{"compound": "cubic pyrochlore Sc2Ge2O7", "method": "GGA-PBEsol", "volume [Å³/atom]": 10.1}
{"compound": "HfCo2", "space_group": "No. 227", "system": "at 9 GPa", "method": "LDA", "remark": "without LO-TO splitting", "highest zone-center phonon [cm-1]": 368}
{"compound": "TaWC2", "space_group": "No. 25", "system": "(001)-plane biaxial strain: -1%", "method": "RPBE", "density of states within about 0.2 eV of the Fermi level [states/eV per atom]": 0.605, "mean Fermi velocity [10⁵ m/s]": 3.661}
{"compound": "KLiNb2O6", "space_group": "No. 160", "system": "(0001)-plane biaxial strain: +1.6%", "method": "r²SCAN", "volume [Å³/atom]": 16.0}
{"compound": "CuInPI", "space_group": "I212121", "system": "+3% shear strain between [010] and [001]", "method": "MACE-MPA-0 (machine-learned potential)", "energy relative to the unstrained cell [meV/atom]": 1.076, "shear stress [GPa]": 0.413}
{"compound": "TiMoSi2", "space_group": "Pmc21", "system": "+1.5% biaxial strain in the (100) plane", "method": "PET-MAD-S 1.6 (machine-learned potential)", "volume [Å³/atom]": 14.4}
{"compound": "Co3Pd", "space_group": "No. 44", "system": "ferromagnetic configuration", "method": "GGA-PBEsol", "volume [Å³/atom]": 11.7}
{"compound": "Nb3AsP2", "space_group": "No. 8", "system": "(010)-plane biaxial strain: +2%", "method": "r²SCAN", "energy relative to the unstrained cell [meV/atom]": 11.17, "mean in-plane stress, positive in tension [GPa]": 5.535}
{"compound": "BiVSe4", "space_group": "P-6m2", "method": "r2SCAN+rVV10", "volume [Å³/atom]": 24.2}
{"compound": "Pb3C2Ge", "space_group": "No. 156", "method": "GGA-PBE", "lattice constant a [Å]": 3.986, "lattice constant c [Å]": 10.31, "density [g/cm³]": 8.408, "mean distance to the nearest neighbour [Å]": 2.400, "shortest distance from C to its first shell of neighbours [Å]": 2.295, "longest distance from C to its first shell of neighbours [Å]": 2.412}
{"compound": "B20 CoSi", "space_group": "P213", "method": "GGA-PBE", "volume [Å³/atom]": 10.8}
{"compound": "wurtzite GaN", "system": "at 6 GPa", "method": "GGA-PBE", "lattice constant a [Å]": 3.184, "lattice constant c [Å]": 5.187, "density [g/cm³]": 6.106, "mean distance to the nearest neighbour [Å]": 1.947, "shortest distance from Ga to its first shell of neighbours [Å]": 1.947, "longest distance from Ga to its first shell of neighbours [Å]": 1.954, "experiment": "GaN (hexagonal, P63mc) at ambient pressure: a = 3.189, c = 5.182 Å (300 K); GaN (wurtzite, P63mc) at ambient pressure: density 6.1 g/cm³ (300 K)"}
{"compound": "Pb2ZrTiO6", "space_group": "No. 25", "method": "GGA-PBEsol", "remark": "doubtful", "hole mass (harmonic mean over directions) [m_e]": 0.526}
{"compound": "1:2 ordered perovskite Ba3MgNb2O9", "system": "at 2.5 GPa", "method": "r²SCAN", "volume [Å³/atom]": 13.5, "experiment": "Ba3MgNb2O9 (P-3m1) at ambient pressure: volume 13.65 Å³/atom (diffraction)"}
{"compound": "Ta5W2C7", "space_group": "R-3m", "system": "at 2.5 GPa", "method": "r²SCAN", "volume [Å³/atom]": 10.8}
{"compound": "Zr2S3Te", "space_group": "No. 156", "method": "PBE+D3(BJ)", "volume [Å³/atom]": 23.3}